Calculated properties

| Formula | Space group | System | Method | Remark | top zone-centre optical mode [1/cm] | expt. |
|---|---|---|---|---|---|---|
| MoSe2 | - | atomically thin sheet, biaxial in-plane strain ε = +0.5% | DFT (PBEsol) | without LO-TO splitting | 354 | - |
| Ba4Zr3SnO12 | P4/mmm | +1% biaxial strain in the (001) plane | MACE-MPA-0 (machine-learned potential) | without LO-TO splitting | 722 | - |
| SrPbSn2O6 | P4/mmm | - | MACE-MPA-0 (machine-learned potential) | without LO-TO splitting | 705 | - |
| CoCu | Cmmm | - | EAM (force field) | without LO-TO splitting | 286 | - |
| NiCu2Al | F-43m | pressure: 3 GPa | PET-MAD-S 1.6 (machine-learned potential) | without LO-TO splitting | 328 | - |
| HgZnS2 | P3m1 | -1.2% equibiaxial strain in (0001) | DFT (LDA) | without LO-TO splitting | 350 | - |
| Na2MoO4 | Fd-3m | +1.5% biaxial strain in the (111) plane, other dimensions held | DFT (PBE) | without LO-TO splitting | 862 | unstrained Na2MoO4 (cubic spinel, Fd-3m): highest zone-centre phonon = 888 cm⁻¹ (powder, 300 K, Raman spectroscopy) |
| Si5C3 | P-43m | +3% equibiaxial strain in (001), other strain components zero | Tersoff (force field) | without LO-TO splitting | 817 | - |